DFT results

Q: What does revTPSS give for TiNbAl6 (P4/mmm)?
A: The calculated bandgap is 0.00 eV.

Task: estimate the MACE-MPA-0 (machine-learned potential) result for Pt2CuAl (No. 123).
Answer: lowest optical phonon frequency at Γ (imaginary shown as negative) 99.94 cm-1

In the lab, unstrained Cr2As (P4/nmm) shows an ordered moment of 1.34 μB (for Cr, neutron diffraction).
Q: What does PBEsol give for Cr2As (P4/nmm) (+2% biaxial strain in the (001) plane, other dimensions held) (remark: doubtful)?
A: The DOS within ~0.4 eV of EF is 0.941 states/eV per atom and the maximum spin magnetic moment on a single atom is 1.931 Bohr magnetons.

Q: What does PBE give for Mg2GeSiN4 (No. 7) (+2.4% uniaxial strain along [100])?
A: The calculated Eg^dir is 3.656 eV.

In experiments on InAs (wurtzite, P63mc), the band gap is 0.48 eV (nanostructure, 10 K, polarized photocurrent spectroscopy).
Task: estimate the HSE06 result for wurtzite InAs.
Answer: calculated Eg^dir 0.193 eV

Q: What does PBEsol give for La2ZnTiO6 (No. 148) (-3% biaxial strain in the (0001) plane, other dimensions held) (remark: doubtful)?
A: The effective mass of electrons is 3.04 m_0.

Q: What does PBEsol give for LaBiRu2O6 (No. 123)?
A: The V/N is 12.1 Å3/atom.

Task: estimate the PBEsol result for Na3AsS3 (No. 161).
Answer: hole effective mass (harmonic mean over directions) 1.343 m_0, GH 13.55 GPa, modulus of elasticity (Hill average) 34.31 GPa, elastic constant C11 52.58 GPa and elastic constant C12 22.28 GPa

Q: What does PBE give for ZrPtSi (No. 216)?
A: The orientationally averaged electronic relative permittivity εr,∞ is 16.10, the polarization-averaged long-wavelength refractive index is 4.013 and the birefringence (ne − no) is 0.000.

Task: estimate the PBE result for La3Mn4Si6 (No. 164).
Answer: calculated band gap on the k-point mesh, which may exceed the true gap (0 if below 0.1 eV) 0.00 eV

Task: estimate the MACE-MPA-0+D3(BJ) (machine-learned potential) result for Sc4GaN5 (No. 166).
Answer: V/N 10.8 Å3/atom

Q: What does GFN1-xTB (tight binding) give for a two-dimensional crystal of Zr2S3Se (+1.6% biaxial strain in its plane)?
A: The E_strained − E_unstrained is 5.677 meV atom⁻¹ and the mean normal membrane stress (tension positive) is 1.437 N/m.

Q: What does PET-OMAD-S (machine-learned potential) give for BaSrHf2O6 (No. 123) (+1.2% uniaxial strain along [001])?
A: The V/N is 14.1 Å3/atom.

Task: estimate the LDA result for V2SnPbH2 (No. 25).
Answer: magnetic moment 0.00 μB per atom

Task: estimate the PBE+U result for Gd2NiRuO6 (P21/c).
Answer: unit-cell parameter a 5.359 angstrom, lattice constant b 5.786 angstrom, c lattice constant 9.334 angstrom and conventional unit cell angle β 124.8 °

Q: What does MACE-MPA-0 (machine-learned potential) give for NaGaZr2O6 (P4/mmm)?
A: The lowest optical phonon frequency at Γ (imaginary shown as negative) is -197.1 cm-1.

Task: estimate the PET-OMAD-S (machine-learned potential) result for Sn3Ge3N8 (No. 5).
Answer: θD^el 396.9 K

Q: What does mBJ give for NaLi3H4 (Pmmm) (+0.75% biaxial strain in the (100) plane)?
A: The effective mass of electrons is 0.54 m_0.

Q: What does LDA give for GaB4N4P (R3m)?
A: The E_form is -0.93 eV/atom.

Q: What does PBEsol give for Ni3Cu (No. 187)?
A: The volumetric mass density is 9.369 g/cm^3, the average nearest-neighbor distance is 2.451 angstrom, the unit-cell parameter a is 2.457 angstrom, the c lattice constant is 8.122 angstrom and the average Ni-site bond length (12 nearest neighbors) is 2.462 angstrom.

Task: estimate the PET-OMat-S (machine-learned potential) result for ZrTiV2Co4Si4 (No. 6) (-2% biaxial strain in the (001) plane).
Answer: E_strained − E_unstrained 9.727 meV atom⁻¹ and direction-averaged in-plane stress σip (positive for tension) -6.163 GPa

Experiment gives Si3N4 (c (cubic), Fd-3m) a band gap of 4.8 eV.
Q: What does LDA (VWN) give for β-Si3N4?
A: The calculated Eg^dir is 4.353 eV.

Task: estimate the PBE+U result for MgCo2Mn2O8 (No. 44).
Answer: maximum spin magnetic moment on a single atom 3.200 Bohr magnetons

Q: What does r2SCAN give for 3C-Ag (+1% uniaxial strain along [001])?
A: The DOS within ~0.2 eV of EF is 0.262 states/eV per atom and the Fermi velocity averaged over the Fermi surface is 14.63 10⁵ m/s.

Task: estimate the WC result for CdHgSe2 (No. 115) (+1% biaxial strain in the (001) plane, other dimensions held).
Answer: lowest optical phonon frequency at Γ (imaginary shown as negative) 28.44 cm-1

Task: estimate the PET-OMAD-S (machine-learned potential) result for MgCdSe2 (No. 160).
Answer: V/N 27.1 Å3/atom

Task: estimate the MS2 result for a two-dimensional crystal of GeSb2S4 (remark: doubtful).
Answer: E_vac − E_CBM 5.83 eV

Q: What does rSCAN give for WMoP2As2 (No. 8) (+2% biaxial strain in the (100) plane)?
A: The DOS within ~0.2 eV of EF is 0.182 states/eV per atom.

In the lab, SiO2 (P3121) shows a volume of 12.58 Å³/atom (diffraction).
Q: What does PBE give for alpha-quartz SiO2?
A: The V/N is 13.4 Å3/atom.

Task: estimate the PBE result for TiPtSe4 (No. 10) (remark: doubtful: it includes the strain energy of another functional's geometry).
Answer: E_form -0.65 eV/atom

Task: estimate the vdW-DF-cx result for cubic CsPbF3 (Pm-3m).
Answer: effective mass of electrons 0.43 m_0

Task: estimate the r2SCAN result for Sc2InAl2N5 (No. 139) (+1% uniaxial strain along [001]).
Answer: effective mass of electrons 0.33 m_0